{"formula": "C7H5NO5", "sg": "P-1", "xc": "HSE06+D3(BJ)", "calculated band gap [eV]": 3.5}
{"formula": "Sr2ScO3F", "sg": "P4/nmm", "xc": "mBJ", "calculated band gap [eV]": 5.6, "expt.": "Sr2ScO3F (K2MgF4-type layered perovskite, I4/mmm): band gap = 5.38 eV (powder, diffuse reflectance spectroscopy)"}
{"formula": "N", "sg": "#136", "xc": "LDA", "calculated band gap [eV]": 6.6, "expt.": "N2 (Pa-3): optical gap = 8.5 eV (film, 6 K, VUV absorption)"}
{"formula": "Sc2SeO5", "sg": "Aem2", "xc": "DD-RSH-CAM", "calculated band gap [eV]": 6.2}
{"formula": "Mg3MnO4", "sg": "Pmmm", "xc": "HISS", "calculated band gap [eV]": 5.2}
{"formula": "GaAlCu2Y", "sg": "#107", "case": "at 15 GPa", "xc": "PBEsol", "calculated band gap [eV]": 0.0}
{"formula": "Sr2Sc2O5", "sg": "P4/mmm", "case": "-2.25% biaxial strain in the (100) plane", "xc": "DD-r²SCANH", "calculated band gap [eV]": 4.6}
{"formula": "Se", "sg": "#20", "case": "under uniaxial strain of +1% in the [100] direction, other dimensions fixed", "xc": "evGW0@r²SCAN", "calculated band gap [eV]": 1.8, "expt.": "unstrained Se (gray, helical chains, P3121): band gap = 1.84 eV"}